First-principles data

KCrSe2 (R-3m), +1% biaxial strain in the (0001) plane by PBE => largest spin moment on one atom 3.053 μB, energy relative to the unstrained cell 1.336 meV/atom, mean in-plane stress, positive in tension 0.934 GPa
LaTiAl2O6 (#121), under an applied pressure of 1.5 GPa by HSE06+D3(BJ)-ATM => largest spin moment on one atom 0.749 μB
NaMgVO4 (#63) by r²SCAN => largest spin moment on one atom 0.000 μB
AgNiHfF7 (#63) by r²SCAN => largest spin moment on one atom 1.790 μB
Y2CoIn8 (P4/mmm) by PBE => largest spin moment on one atom 0.000 μB
manganese monotelluride (MnTe) (#119), under an applied pressure of 6 GPa by r²SCAN => largest spin moment on one atom 4.128 μB [measured: MnTe (NiAs type, P63/mmc) at ambient pressure: ordered moment 5 μB (for Mn)]
MgFeAs2O7 (#5) by r²SCAN => largest spin moment on one atom 3.670 μB
CuMnPO4 (Cmcm) by PBE+U => largest spin moment on one atom 4.650 μB
Sr3Ni2O5 (#8) by PBE+U => largest spin moment on one atom 1.760 μB
manganese monosulfide (MnS) (#166), +3% (10-10) biaxial strain by PBEsol => largest spin moment on one atom 4.093 μB, energy relative to the unstrained cell 12.88 meV/atom, mean in-plane stress, positive in tension 4.311 GPa [measured: unstrained MnS (α, Fm-3m): ordered moment 5 μB (for Mn, 4.2 K)]
Lu2MnS4 (#227), +1.5% [110] uniaxial strain, lateral dimensions fixed by PBEsol => largest spin moment on one atom 4.238 μB, energy relative to the unstrained cell 1.576 meV/atom, uniaxial stress, positive in tension 1.629 GPa
BaScNiF7 (C2/c) by PBE+U => largest spin moment on one atom 1.840 μB
Li4Fe5Sb3O16 (#1) by PBE+U => largest spin moment on one atom 4.300 μB
Sr2CaMn3O9 (#42) by PBE+U => largest spin moment on one atom 3.210 μB
manganese thiophosphate (MnPS3) (#12) by rev-vdW-DF2 => largest spin moment on one atom 4.156 μB [measured: ordered moment 4.43 μB (monoclinic layered, antiferromagnetic, for Mn, neutron powder diffraction)]
clinopyroxene CaCoSi2O6, ferromagnetically ordered by LAK => largest spin moment on one atom 2.727 μB [measured: CaCoSi2O6 (C2/c): ordered moment 3.3 μB (for Co, neutron powder diffraction)]
NaMnH3 (#221), +1.5% equibiaxial strain in (111), other strain components zero by PBE (remark: not the ground state) => largest spin moment on one atom 3.719 μB
FeAl2O4F (#1) by PBE+U => largest spin moment on one atom 4.280 μB
Pb3SnRu2O9 (#123), +1.5% equibiaxial strain in (110), other strain components zero by PBE => largest spin moment on one atom 1.330 μB
Tl2Mn2O7 (Fd-3m) by PBE+U => largest spin moment on one atom 3.220 μB [measured: ordered moment 2.91 μB (for Mn, neutron diffraction)]
V2SbO6 (#102) by PBE+U => largest spin moment on one atom 1.870 μB
TiVP4O14 (#1) by PBE => largest spin moment on one atom 0.787 μB
Y2Mn2O7 (Fd-3m), spins ferromagnetic by PBEsol => largest spin moment on one atom 2.482 μB
NaFeSn2F11 (#12) by PBE+U => largest spin moment on one atom 3.800 μB
LiVF3 (#148) by PBEsol => largest spin moment on one atom 1.876 μB
In2Mn2N3Cl3 (#187) by HSE06 => largest spin moment on one atom 3.944 μB
Mn5CuSb2 (#140) by PBE => largest spin moment on one atom 3.190 μB
manganese(II) selenate (MnSeO4) (#63) by HSE06 (remark: not the ground state) => largest spin moment on one atom 4.156 μB [measured: ordered moment 4.76 μB (α, NiSO4 type, for Mn, 5 K, neutron diffraction)]
TiRuO4 (#14), +3% (010) biaxial strain by HSE06 => largest spin moment on one atom 1.223 μB
neodymium oxide bromide (NdOBr) (#129) by LAK (remark: not the ground state) => largest spin moment on one atom 2.790 μB
La2LuCr3O9 (#185) by PBE+U => largest spin moment on one atom 2.930 μB
VTaO4 (#30) by PBEsol+U => largest spin moment on one atom 1.872 μB